Simulation summary

When an ultrathin sheet of Br$_5$ClGeHg is calculated with HSE06@PBE (remark: doubtful), the ionisation energy is 7.61 eV.

We ran MS2 on tetragonal Pt-Cu-Al compound PtCu$_2$Al$_6$ (I4/mmm) (at 3 GPa) and found that its volume is 15.8 Å³ per atom.

When cubic ordered Ga$_{0.25}$Al$_{0.75}$N (P$\bar{4}$3m) (at 4 GPa) is calculated with CHGNet 0.3.0 (machine-learned potential) (remark: without LO-TO splitting), the highest-frequency Γ mode without LO–TO splitting is 645 cm-1.

When hexagonal S$_2$W is calculated with optB88-vdW, the volume is 18.3 Å³ per atom. When it is measured, the volume is 17.68 Å³/atom (diffraction).

When an ultrathin sheet of indium selenide (InSe) is calculated with PBE0@PBE, the ionisation energy is 6.74 eV.

When hexagonal tungsten silicide (WSi$_2$) (P6/mmm) is calculated with LDA, the volume is 13.5 Å³ per atom. Measurements on WSi2 (I4/mmm) find a volume of 13.48 Å³/atom (diffraction).

When an ultrathin sheet of ordered InSe$_{0.5}$S$_{0.5}$ (-1.5% in-plane biaxial strain) is calculated with PBE (remark: doubtful), the electron affinity (EA) is 4.61 eV.

We ran PBEsol on an ultrathin sheet of ITe (+1.5% in-plane biaxial strain) and found that its calculated VBM–CBM gap is 0.78 eV.

We ran PBEsol on WO3 (P4/nmm) and found that its volume is 13.7 Å³ per atom. In the lab, it shows a volume of 13.83 Å³/atom (diffraction).

When Ag2Co2AlGaO6 (Pmm2) (no spin) is calculated with r²SCAN, the DOS near E$_F$ (about ±0.4 eV) is 0.325 states/eV per atom.

We ran PBEsol on monoclinic strontium scandium carbide (SrScC$_4$) (C2/m) (remark: without LO-TO splitting) and found that its highest-frequency Γ mode without LO–TO splitting is 1722 cm-1.

When NiAgCuIn (Pmmm) is calculated with vdW-DF-cx, the formation energy is 0.06 eV per atom.

We ran rev-vdW-DF2 on triclinic O$_6$SeSn$_3$ (P$\bar{1}$) ((001) biaxial strain, ε = -1.6%) and found that its volume is 16.2 Å³ per atom.

When tetragonal barium vanadium niobium oxide (Ba$_2$VNbO$_6$) (P4/mmm) (+1.5% [001] uniaxial strain, lateral dimensions fixed) is calculated with PBEsol (remark: doubtful), the largest atomic spin magnetic moment is 1.426 μ_B.

When ZrS2 (P-3m1) (-2.25% biaxial strain in the (0001) plane) is calculated with PBE+D3(BJ) (remark: without LO-TO splitting), the highest-frequency Γ mode without LO–TO splitting is 342 cm-1. When unstrained ZrS2 (1T trigonal, P-3m1) is measured, the highest zone-centre phonon is 334 cm⁻¹ (300 K, micro-Raman spectroscopy).

We ran LDA on trigonal Na$_2$OS (P31m) and found that its CBM effective mass is 0.46 m_e.

When rhombohedral scandium yttrium indium oxide (ScY$_2$InO$_6$) (R3) is calculated with MACE-MPA-0 (machine-learned potential) (remark: without LO-TO splitting), the highest-frequency Γ mode without LO–TO splitting is 577 cm-1.

We ran r²SCAN on SrHf3O6 (P4/mmm) and found that its DOS near E$_F$ (about ±0.2 eV) is 0.498 states/eV per atom.

When monoclinic yttrium scandium indium nitride (YSc$_3$InN$_5$) (Cm) ((010) biaxial strain, ε = -0.5%) is calculated with PBEsol, the a is 10.72 Å, the b-axis length is 3.264 Å, the c is 7.890 Å, the mass density is 5.646 g/cm3, the mean distance to the closest neighbouring atom is 2.238 Å and the shortest In nearest-neighbour distance is 2.249 Å.

When trigonal scandium gallium aluminum nitride (ScGaAl$_2$N$_4$) (P3m1) is calculated with HSE06, the calculated smallest direct gap is 4.235 eV.

We ran r²SCAN on orthorhombic magnesium gold antimonide (Mg$_6$AuSb) (Amm2) and found that its formation energy is -0.20 eV per atom.

We ran vdW-DF-C09 on cubic strontium vanadium oxide (Sr$_3$VO$_4$) (Pm$\bar{3}$m) and found that its formation energy is -2.60 eV per atom.

When rock-salt SeSr (Fm$\bar{3}$m) ((001) plane strained biaxially by +3%, remaining dimensions unchanged) is calculated with PBEsol (remark: doubtful), the CBM effective mass is 0.40 m_e.

We ran HSE03 on CuInCl4 (P2/m) and found that its calculated smallest direct gap is 1.854 eV.

We ran rev-vdW-DF2 on 1T-PtSe2 (P-3m1) (remark: without LO-TO splitting) and found that its highest-frequency Γ mode without LO–TO splitting is 213 cm-1.

We ran r²SCAN+D4 on rhombohedral Mg-Ag compound MgAg (R$\bar{3}$m) ((0001) plane strained biaxially by -4.5%, remaining dimensions unchanged) and found that its DOS near E$_F$ (about ±0.2 eV) is 0.294 states/eV per atom, its mean Fermi velocity ⟨v$_F$⟩ is 11.15 10⁵ m/s, its total energy per atom referenced to zero strain is 45.52 meV atom⁻¹ and its mean biaxial stress (tension positive) is -9.848 GPa.

When hexagonal molybdenum phosphide (MoP) (P$\bar{6}$m2) (uniaxial [11$\bar{2}$0] strain of -0.8%) is calculated with PBE, the volume is 14.5 Å³ per atom. Experimentally, unstrained MoP (P-6m2) has a volume of 14.35 Å³/atom (diffraction).

When trigonal CSi$_5$ (P3m1) is calculated with PBE, the elastic Debye temperature θ$_D$ is 642.4 K.

When TiCo (Pm-3m) (+1.5% biaxial strain in the (001) plane) is calculated with LDA (remark: doubtful), the total energy per atom referenced to zero strain is 1.578 meV atom⁻¹ and the mean biaxial stress (tension positive) is 1.504 GPa.

We ran MACE-MPA-0 (machine-learned potential) on cubic Co-Pt compound CoPt (Pm$\bar{3}$m) and found that its ΔE relative to the CuPt-type structure is 115.6 meV atom⁻¹.

We ran PBEsol on orthorhombic Ge$_2$Mg$_3$O$_7$ (Cmc2$_1$) and found that its CBM effective mass is 0.37 m_e.

When GaN (P63/mmc) (at 3 GPa) is calculated with r²SCAN+rVV10, the calculated VBM–CBM gap is 1.76 eV. Experimentally, GaN (2H, P63mc) at ambient pressure has a band gap of 3.4 eV.